InAs with 6% GaAs, doped with 10^19.39 cm⁻³ Hg, grown at 900 °C with anion share 0.53
functional: r2SCAN
log10 of the free hole concentration p in cm⁻³: 19.38
log10 of the compensating charge density in e/cm³: 17.2
supersaturation Δμ: 0.176 eV

Al2O3: the α-Al2O3(0001) surface with 2 Cl and 2 H added, and 1 O removed, structure d42541
functional: PBEsol
E − E_initial: -0.23 eV

Mg ZIF with Br at position 2 and N at 4 and 5
functional: PBE-D4
zero-frequency dielectric constant: 2.43
ρ: 1.16 g/cm3
diameter of the largest included sphere (D_i): 10.7 angstrom

Au6In3Pb (P-3m1)
functional: DFT (r2SCAN)
magnetization M: 0.00 μB/atom

LaNi2Sb2 (P4/nmm)
functional: DFT (r2SCAN)
atomic volume: 20.2 Å³/atom

cubic perovskite SrCoO3 (Pm-3m)
functional: r2SCAN+U
maximum local magnetic moment: 2.46 Bohr magnetons
μ_0M_s: 0.61 T
abs(P(E_F)): 1 %
experiment: ordered moment = 2.5 μB (cubic perovskite, single crystal, for Co, high-pressure synthesis), saturation moment per atom = 0.5 μB (cubic perovskite)

SrCd2Br6 (C2/m)
functional: hybrid DFT (HSE06)
calculated band gap: 4.12 eV

Ba5Pd3H2(010) surface (C2/m)
functional: DFT (r2SCAN)
surface energy per unit area: 0.37 J m⁻²

Mg2CuIn2 (I4/mmm)
functional: DFT (r2SCAN)
heat of formation: -0.06 eV per atom

Ni12Sn3Te2 (I4mm), wavelength: 633, thickness: 10
functional: DFT (r2SCAN)
yellowness (b*): 15
metric chroma (C*): 15
total solar absorptance of a smooth, flat surface: 36 %
light transmittance τ_v of a layer of thickness 10 nm under daylight illumination: 31 %
hyperbolic bandwidth: 0.00 eV
variation of reflectance R with polarisation at 633 nm: 1 points

SbAsO4 (P21/m)
functional: hybrid DFT (HSE06)
calculated direct band gap: 4.92 eV

A-type Pr2O3 (P-3m1)
functional: r2SCAN (on a learned potential's structures, which DFT didn't relax again where its forces were small, with any size correction from that potential's own relaxations)
E_m (O vacancy, 3D): 0.94 eV

IrBe(111) surface (Cmcm)
functional: DFT-PBE
surface energy per unit area: 2.32 J m⁻²

Ba3O(OH)4 (R-3m)
functional: vdW-DF-cx
ρ: 4.35 g/cm3
energy above the lowest-energy combination of other phases: 58 meV/atom

tetragonal Mo2B
functional: r2SCAN+rVV10
heat of formation: -0.34 eV per atom
experiment: formation enthalpy = -25.5 kcal/mol (298 K)

Hf2Ni3Ge4 (Cmce), interstitial H
functional: DFT (r2SCAN)
H binding energy (one added atom): -0.59 eV
relaxation volume of one H interstitial: 3.6 Å3
total magnetic moment of the cell with one extra H atom relative to the pristine cell: 0.00 Bohr magnetons